{"compound": "L10 CoPt", "space_group": "P4/mmm", "measured": "ordered moment = 1.7 μB (for Co, on a powder)", "method": "r²SCAN", "density of states within about 0.4 eV of the Fermi level [states/eV per atom]": 0.829, "spin polarisation near the Fermi level [%]": -63.97, "largest spin moment on one atom [μB]": 2.171}
{"compound": "Sr₄ZnCd intermetallic", "space_group": "Cmmm", "method": "r²SCAN", "density of states within about 0.4 eV of the Fermi level [states/eV per atom]": 0.852, "highest zone-centre vibration of the computed cell [cm⁻¹]": 120.0}
{"compound": "BiSn₃Al₂Au₄Sb₂", "space_group": "I4̄2m", "system": "lattice fixed to that of Au₄In₂Sn₃BiSb₂", "method": "r2SCAN+SOC", "density of states within about 0.4 eV of the Fermi level [states/eV per atom]": 0.395}
{"compound": "hafnium zirconium oxide (HfZrO₂)", "space_group": "P321", "method": "PBEsol", "density of states within about 0.4 eV of the Fermi level [states/eV per atom]": 0.076, "shear modulus (Hill average) [GPa]": 130.1, "Young's modulus (Hill average) [GPa]": 326.1, "highest zone-centre vibration of the computed cell [cm⁻¹]": 550.0, "energy of mixing from ZrO and HfO in the P-62m structure [meV/atom]": 0.880, "Poisson's ratio (Hill average)": 0.254}
{"compound": "TiAg2", "space_group": "P6/mmm", "method": "r²SCAN", "density of states within about 0.4 eV of the Fermi level [states/eV per atom]": 0.779, "highest zone-centre vibration of the computed cell [cm⁻¹]": 203.6}
{"compound": "AuIn intermetallic", "space_group": "P4/nmm", "method": "r2SCAN+SOC", "density of states within about 0.4 eV of the Fermi level [states/eV per atom]": 0.283}
{"compound": "B₆C", "space_group": "R3̄m", "method": "SCAN+rVV10", "density of states within about 0.4 eV of the Fermi level [states/eV per atom]": 0.145}
{"compound": "molybdenum palladium selenide (Mo₃PdSe₈)", "space_group": "R3̄", "method": "HSE06", "density of states within about 0.4 eV of the Fermi level [states/eV per atom]": 0.178, "spin polarisation near the Fermi level [%]": -72.67, "largest spin moment on one atom [μB]": 1.780}